Simulation summary

rVV10 run on VPt2SSe5 (#8), two-dimensional (2D) nanosheet, 2-layer finished: highest spin moment of any atom = 1.099 μ_B
r2SCAN run on Ba3As2O8 (#166), substitutional H impurity at the O site (2-fold site), site fraction 1/16 (remark: doubtful: differences from other cells or methods may come from unequal k-meshes, smearings or other settings) finished: highest spin moment of any atom = 0.183 μ_B
r2SCAN+rVV10 run on NaTl2MnCl6 (sodium thallium manganese chloride) (#87) finished: highest spin moment of any atom = 3.732 μ_B
r2SCAN run on CuPtF6 (R-3), (10-10) surface, 5.8 Å film finished: highest spin moment of any atom = 0.885 μ_B
MS0 run on double perovskite Sr2GdNbO6, substitutional Y impurity at the Sr site, 25% Y-doped finished: highest spin moment of any atom = 6.795 μ_B
HISS run on KPrO2 (potassium praseodymium oxide) (#166) finished: highest spin moment of any atom = 1.908 μ_B
revTPSS run on Cs2KMoBrCl5 (I4mm) finished: highest spin moment of any atom = 0.810 μ_B
HSE12 run on CoI2O6 (#4) finished: highest spin moment of any atom = 2.733 μ_B
HISS run on La2GdAl3F18 (lanthanum gadolinium aluminum fluoride) (#71) finished: highest spin moment of any atom = 6.915 μ_B
AM05 run on Ni2Mo3O8 (nickel molybdenum oxide) (#186) finished: highest spin moment of any atom = 1.484 μ_B; vs experiment: ordered moment = 1.47 μB (hexagonal, polar honeycomb M2Mo3O8 type, single crystal, for Ni, 2 K, single-crystal neutron diffraction)
PBEsol+SOC run on Hf-Cr-Fe-Al compound HfCrFeAl (#216), (110)-oriented surface, slab thickness = 4.3 Å finished: highest spin moment of any atom = 2.523 μ_B, max. abs. orbital moment on a single atom = 0.035 μ_B
GAM run on Rb2P2MnS6 (010) surface (#14), slab thickness = 12.2 Å finished: highest spin moment of any atom = 4.478 μ_B
PBEsol run on Cu2FeAlO4 (copper iron aluminum oxide) (#164), (11-20)-oriented surface, slab thickness = 5.6 Å finished: highest spin moment of any atom = 3.370 μ_B
LMBJ run on cubic SnTe, substitutional Rh impurity at the Sn site, site fraction 1/16 finished: highest spin moment of any atom = 0.586 μ_B
r2SCAN+rVV10 run on Na2ScCrSe4 (sodium scandium chromium selenide) (#10) finished: highest spin moment of any atom = 3.088 μ_B
r2SCAN run on triclinic CuWO4 (100) surface, slab thickness = 4.6 Å (remark: not the ground state; doubtful: differences from other cells or methods may come from unequal k-meshes, smearings or other settings) finished: highest spin moment of any atom = 0.278 μ_B